DFT results

zinc-blende MgO / rigid-ion Morse (force field) / modulus of rigidity (Hill average) 29.96 GPa / Young's modulus E in the Hill approximation 83.04 GPa / elastic stiffness constant C11 135.6 GPa / elastic stiffness constant C12 114.2 GPa / elastic stiffness constant C44 57.88 GPa; vs experiment: MgO (Fm-3m): shear modulus = 131 GPa, Young's modulus = 332 GPa (Kodak Irtran 5)
tetragonal AgMnGe (I4/mmm) / PET-OMat-S (machine-learned potential) / modulus of rigidity (Hill average) 18.65 GPa / Young's modulus E in the Hill approximation 50.79 GPa / elastic stiffness constant C11 80.41 GPa / elastic stiffness constant C12 63.13 GPa / elastic stiffness constant C13 36.60 GPa / elastic stiffness constant C33 117.8 GPa
cubic Na3PS4 (I-43m) / MACE-MPA-0+D3(BJ) (machine-learned potential) / modulus of rigidity (Hill average) 9.22 GPa / Young's modulus E in the Hill approximation 25.14 GPa / elastic stiffness constant C11 56.70 GPa / elastic stiffness constant C12 17.67 GPa / elastic stiffness constant C44 5.29 GPa / Poisson's ratio (Hill) 0.363
trigonal ordered Cd0.5Hg0.5Se0.5Te0.5 (P3m1) / r2SCAN / modulus of rigidity (Hill average) 12.69 GPa / Young's modulus E in the Hill approximation 34.76 GPa / elastic stiffness constant C11 63.71 GPa / elastic stiffness constant C12 39.56 GPa / elastic stiffness constant C13 30.13 GPa / elastic stiffness constant C33 71.02 GPa
2H-WS2 (P6_3/mmc) / r2SCAN+rVV10 / modulus of rigidity (Hill average) 43.46 GPa / Young's modulus E in the Hill approximation 105.5 GPa / elastic stiffness constant C11 255.8 GPa / elastic stiffness constant C12 59.73 GPa / elastic stiffness constant C13 10.61 GPa; vs experiment: WS2 (P63/mmc): Young's modulus = 302.4 GPa (monolayer)
monoclinic InSe (C2/m) / PBE+D3(BJ) / modulus of rigidity (Hill average) 18.23 GPa / Young's modulus E in the Hill approximation 46.09 GPa / energy relative to the R3m phase -1.51 meV atom⁻¹ / Poisson's ratio (Hill) 0.264
tetragonal Bi4Au2YSm (P4mm) / MACE-MPA-0 (machine-learned potential) / modulus of rigidity (Hill average) 17.44 GPa / Young's modulus E in the Hill approximation 47.30 GPa / elastic stiffness constant C11 72.06 GPa / elastic stiffness constant C12 35.30 GPa / elastic stiffness constant C13 49.23 GPa / elastic stiffness constant C33 92.84 GPa
trigonal Hg3S2Se (P3m1) / MACE-MPA-0 (machine-learned potential) / modulus of rigidity (Hill average) 13.69 GPa / Young's modulus E in the Hill approximation 37.27 GPa / elastic stiffness constant C11 67.72 GPa / elastic stiffness constant C12 34.10 GPa / elastic stiffness constant C13 30.26 GPa / elastic stiffness constant C33 77.48 GPa
cubic AgMo3 (Pm-3m) / EAM (force field) / modulus of rigidity (Hill average) 47.52 GPa / Young's modulus E in the Hill approximation 129.2 GPa / elastic stiffness constant C11 190.1 GPa / elastic stiffness constant C12 135.3 GPa / elastic stiffness constant C44 68.73 GPa / Poisson's ratio (Hill) 0.360
rhombohedral ordered InP0.5As0.5 (R3m) / GFN1-xTB (tight binding) / modulus of rigidity (Hill average) 18.27 GPa / Young's modulus E in the Hill approximation 49.75 GPa / elastic stiffness constant C11 88.39 GPa / elastic stiffness constant C12 47.55 GPa / elastic stiffness constant C13 42.51 GPa / elastic stiffness constant C33 95.83 GPa
tetragonal ordered RbI0.5Br0.5 (P4/mmm), on the lattice of Cs2IBr / PBE+D3 / modulus of rigidity (Hill average) 4.57 GPa / Young's modulus E in the Hill approximation 11.48 GPa / elastic stiffness constant C11 22.73 GPa / elastic stiffness constant C12 0.42 GPa / elastic stiffness constant C13 0.57 GPa
trigonal Al2ScLaO6 (P-3m1) / MACE-MPA-0+D3(BJ) (machine-learned potential) / modulus of rigidity (Hill average) 63.44 GPa / Young's modulus E in the Hill approximation 167.8 GPa / elastic stiffness constant C11 194.4 GPa / elastic stiffness constant C12 119.8 GPa / elastic stiffness constant C13 138.4 GPa / elastic stiffness constant C33 268.1 GPa
rhombohedral ordered LiTa0.5Nb0.5O3 (R-3) / PBE / modulus of rigidity (Hill average) 98.52 GPa / Young's modulus E in the Hill approximation 240.4 GPa / elastic stiffness constant C11 264.5 GPa / elastic stiffness constant C12 50.40 GPa / elastic stiffness constant C13 97.87 GPa
tetragonal CdCl2 (I-42d) / PBE / modulus of rigidity (Hill average) 2.05 GPa / Young's modulus E in the Hill approximation 5.22 GPa / elastic stiffness constant C11 5.58 GPa / elastic stiffness constant C12 1.44 GPa / elastic stiffness constant C13 5.23 GPa
CrMoN2 (P-3m1) / MACE-MPA-0 (machine-learned potential) / modulus of rigidity (Hill average) 191.5 GPa / Young's modulus E in the Hill approximation 497.2 GPa / elastic stiffness constant C11 628.1 GPa / elastic stiffness constant C12 268.4 GPa / elastic stiffness constant C13 291.6 GPa / elastic stiffness constant C33 755.3 GPa
rock-salt VN (Fm-3m) / PET-OMat-S (machine-learned potential) / modulus of rigidity (Hill average) 148.0 GPa / Young's modulus E in the Hill approximation 378.1 GPa / elastic stiffness constant C11 572.9 GPa / elastic stiffness constant C12 138.0 GPa / elastic stiffness constant C44 113.9 GPa / Poisson's ratio (Hill) 0.277; vs experiment: shear modulus = 142 GPa (NaCl type), Young's modulus = 357 GPa (NaCl type); VN (Fm-3m): C11 = 533 GPa (film, line-focus acoustic microscopy), C12 = 135 GPa (film, line-focus acoustic microscopy), C44 = 133 GPa (film, line-focus acoustic microscopy), Poisson's ratio = 0.256 (film, VRH average of measured elastic constants)
ThWB4 (Cmmm) / SevenNet-0 (machine-learned potential) / modulus of rigidity (Hill average) 72.22 GPa / Young's modulus E in the Hill approximation 192.3 GPa / Poisson's ratio (Hill) 0.331 / longitudinal sound speed in the polycrystalline material 5.078 km s⁻¹ / polycrystalline transverse sound velocity 2.551 km s⁻¹ / ΘD (elastic) 377.9 K
Ca2TiVO6 (P4/mmm) / PET-OMat-S (machine-learned potential) / modulus of rigidity (Hill average) 61.67 GPa / Young's modulus E in the Hill approximation 165.5 GPa / elastic stiffness constant C11 287.8 GPa / elastic stiffness constant C12 114.8 GPa / elastic stiffness constant C13 118.5 GPa / elastic stiffness constant C33 286.8 GPa
tetragonal ZnCoBa2S4 (P4/mmm) / PET-OMat-S (machine-learned potential) / modulus of rigidity (Hill average) 9.30 GPa / Young's modulus E in the Hill approximation 25.59 GPa / elastic stiffness constant C11 58.23 GPa / elastic stiffness constant C12 30.38 GPa / elastic stiffness constant C13 21.24 GPa / elastic stiffness constant C33 50.52 GPa
cubic GaEu3 (Fm-3m) / SevenNet-l3i5 (machine-learned potential) / modulus of rigidity (Hill average) 3.09 GPa / Young's modulus E in the Hill approximation 8.89 GPa / elastic stiffness constant C11 24.45 GPa / elastic stiffness constant C12 24.10 GPa / elastic stiffness constant C44 9.48 GPa / Poisson's ratio (Hill) 0.439
monoclinic H2CdSiO4 (Pm) / MACE-MPA-0 (machine-learned potential) / modulus of rigidity (Hill average) 64.33 GPa / Young's modulus E in the Hill approximation 164.8 GPa / Poisson's ratio (Hill) 0.281 / longitudinal sound speed in the polycrystalline material 6.514 km s⁻¹ / polycrystalline transverse sound velocity 3.596 km s⁻¹ / ΘD (elastic) 581.9 K
Pb2GeSiO8 (Cmm2) / MACE-MPA-0 (machine-learned potential) / modulus of rigidity (Hill average) 78.92 GPa / Young's modulus E in the Hill approximation 202.6 GPa / Poisson's ratio (Hill) 0.283 / longitudinal sound speed in the polycrystalline material 5.828 km s⁻¹ / polycrystalline transverse sound velocity 3.204 km s⁻¹ / ΘD (elastic) 470.1 K
hexagonal Sn2AlNi6 (P-62m) / MACE-MPA-0 (machine-learned potential) / modulus of rigidity (Hill average) 45.55 GPa / Young's modulus E in the Hill approximation 123.9 GPa / elastic stiffness constant C11 224.9 GPa / elastic stiffness constant C12 137.1 GPa / elastic stiffness constant C13 115.5 GPa / elastic stiffness constant C33 168.4 GPa
hexagonal PbS (P6_3/mmc) / r2SCAN / modulus of rigidity (Hill average) 28.38 GPa / Young's modulus E in the Hill approximation 73.32 GPa / energy relative to the rock-salt phase 66.00 meV atom⁻¹ / Poisson's ratio (Hill) 0.292 / longitudinal sound speed in the polycrystalline material 3.606 km s⁻¹; vs experiment: PbS (Fm-3m): Young's modulus = 70.2 GPa (300 K, from measured sound speeds, ultrasonic pulse-echo), Poisson's ratio = 0.267 (isotropic-solid value); PbS (NaCl type, Fm-3m): longitudinal speed of sound = 3460 m/s; PbS (galena, Fm-3m): shear modulus = 31.9 GPa (298 K, Voigt-Reuss-Hill average)
cubic In4N3P (P-43m) / r2SCAN / modulus of rigidity (Hill average) 44.85 GPa / Young's modulus E in the Hill approximation 118.9 GPa / elastic stiffness constant C11 150.0 GPa / elastic stiffness constant C12 94.93 GPa / elastic stiffness constant C44 62.17 GPa / Poisson's ratio (Hill) 0.325
Al8C3Ge3 (C2/m) / PET-OMat-S (machine-learned potential) / modulus of rigidity (Hill average) 31.27 GPa / Young's modulus E in the Hill approximation 83.78 GPa / Poisson's ratio (Hill) 0.340 / longitudinal sound speed in the polycrystalline material 6.130 km s⁻¹ / polycrystalline transverse sound velocity 3.022 km s⁻¹ / ΘD (elastic) 398.6 K
RuCo2TiSi8 (P4/mmm) / SevenNet-l3i5 (machine-learned potential) / modulus of rigidity (Hill average) 33.81 GPa / Young's modulus E in the Hill approximation 94.05 GPa / elastic stiffness constant C11 203.7 GPa / elastic stiffness constant C12 92.01 GPa / elastic stiffness constant C13 126.1 GPa / elastic stiffness constant C33 199.6 GPa
orthorhombic CdPb3Te4 (Imma) / GFN1-xTB (tight binding) / modulus of rigidity (Hill average) 34.98 GPa / Young's modulus E in the Hill approximation 91.32 GPa / maximum zone-centre phonon frequency ω_max of the modelled cell 147.1 cm⁻¹ / energy difference ΔE with respect to the P4/mmm ordered configuration -5.831 meV atom⁻¹ / Poisson's ratio (Hill) 0.305 / longitudinal sound speed in the polycrystalline material 3.800 km s⁻¹
orthorhombic ordered AlAs0.5Sb0.5 (Ima2) / SevenNet-0 (machine-learned potential) / modulus of rigidity (Hill average) 22.05 GPa / Young's modulus E in the Hill approximation 58.42 GPa / maximum zone-centre phonon frequency ω_max of the modelled cell 325.3 cm⁻¹ / energy difference ΔE with respect to the P-4m2 ordered configuration 3.886 meV atom⁻¹
Ba2YNbO6 (P4/mmm) / MACE-MPA-0+D3(BJ) (machine-learned potential) / modulus of rigidity (Hill average) 74.99 GPa / Young's modulus E in the Hill approximation 189.2 GPa / elastic stiffness constant C11 233.1 GPa / elastic stiffness constant C12 100.3 GPa / elastic stiffness constant C13 67.78 GPa / elastic stiffness constant C33 250.1 GPa; vs experiment: Ba2YNbO6 (Fm-3m): Young's modulus = 217 GPa (nanoindentation)
CdZn3Se4 (P-43m) / PBEsol / modulus of rigidity (Hill average) 24.20 GPa / Young's modulus E in the Hill approximation 64.17 GPa / elastic stiffness constant C11 81.40 GPa / elastic stiffness constant C12 51.37 GPa / elastic stiffness constant C44 33.33 GPa
trigonal Nb2VCN2 (P-3m1) / MACE-MPA-0 (machine-learned potential) / modulus of rigidity (Hill average) 132.9 GPa / Young's modulus E in the Hill approximation 342.9 GPa / elastic stiffness constant C11 444.6 GPa / elastic stiffness constant C12 202.4 GPa / elastic stiffness constant C13 195.6 GPa / elastic stiffness constant C33 383.4 GPa